Simulation summary

| formula | space group | case | lab value | functional | remark | calculated Eg [eV] |
|---|---|---|---|---|---|---|
| ScLuO3 | P3m1 | - | - | GW (G0W0 from PBE) | doubtful | 4.55 |
| GeSi5 | Imm2 | at 8 GPa | - | HSE06@PBE | - | 0.98 |
| BiAlO3 | Imma | - | - | r²SCAN | - | 1.94 |
| KAlMo2O8 | P-3m1 | -1.2% biaxial strain in the (0001) plane | - | HSE06@PBE | - | 5.68 |
| Si2GeC | P-4m2 | -0.8% uniaxial strain along [110] | - | rSCAN | - | 0.00 |
| GaAl4BN6 | P3m1 | - | - | HSE | - | 4.77 |
| In2GaAlSb4 | P-4m2 | - | - | SCAN | - | 0.15 |
| B4N3Sb | C2/m | - | - | rVV10 | - | 0.00 |
| Li2TaNbO6 | R3 | +2% biaxial strain in the (0001) plane | - | GLLB-SC | - | 5.97 |
| wurtzite BeTe | P63mc | +1.5% biaxial strain in the (0001) plane, other dimensions held | unstrained BeTe (zincblende, F-43m): band gap 2.7 eV | HSEsol | - | 2.90 |
| ZrO2 | I41/amd | on the lattice of TiO2 | unstrained ZrO2 (P21/c): band gap 5.5 eV | HSE | - | 5.61 |
| Ti3C2F | P-4m2 | +2.25% shear strain between [100] and [001] | - | GGA-PBE | - | 0.00 |
| w-BN | P63mc | +2% biaxial strain in the (11-20) plane, other dimensions held | unstrained BN (hexagonal, P63/mmc): band gap 5.95 eV | GW (G0W0 from LDA) | - | 6.99 |
| GaVS4 | Cmcm | -1.6% biaxial strain in the (001) plane | - | GGA-PBE | - | 0.31 |
| Sn2STe | Pm | -0.75% biaxial strain in the (010) plane | - | r2SCAN+rVV10 | - | 0.00 |
| orthorhombic MgSiN2 | Pna21 | on the lattice of MnSiN2 | unstrained MgSiN2 (Pna21): band gap 5.6 eV (X-ray emission and absorption) | PBE0 | - | 6.53 |
| ScTaO4 | Cmc21 | at 10 GPa | - | GGA-PBEsol | - | 3.74 |
| MgZn2O3 | I-4m2 | +1% biaxial strain in the (100) plane | MgZn2O3 (alloy, P63mc): band gap 3.99 eV (film, optical transmission) | SCAN | - | 1.82 |
| Ni3P | Pm-3m | - | Ni3P (I-4): band gap 0 eV (a metal, no gap) | PBE+D2 | - | 0.00 |
| In2CTe | R3m | - | - | GGA-PBE | - | 0.00 |
| CdPbTe2 | R3m | on the lattice of CdHgTe2 | - | PW91 | - | 0.32 |
| NbWSe4 | P-6m2 | -1.5% uniaxial strain along [1-100] | - | r2SCAN+rVV10 | - | 0.00 |
| Ba2OSe | P3m1 | - | - | GGA-PBE | - | 1.94 |
| HfPdAl | F-43m | on the lattice of HfAuAl | - | optB88-vdW | - | 0.00 |
| SnSiC2 | P-4m2 | -0.5% biaxial strain in the (100) plane | - | MS2 | - | 1.21 |
| Al3TaO7 | C2221 | - | - | HSE06@PBE | - | 4.61 |
| TaCrN2 | Imm2 | - | - | PW91 | - | 0.00 |
| AlB3N4 | Imm2 | at 3 GPa | - | GLLB-SC | - | 4.50 |
| L11 CuNi | - | - | - | optB86b-vdW | - | 0.00 |
| TaWMo2 | P2/m | +1% biaxial strain in the (001) plane | - | RPBE | - | 0.00 |
| WSeTe | P-3m1 | +2% biaxial strain in the (0001) plane | - | GW (G0W0 from PBE) | - | 0.88 |
| cubic perovskite SrZrO3 | - | - | - | GW (G0W0 from LDA) | - | 5.18 |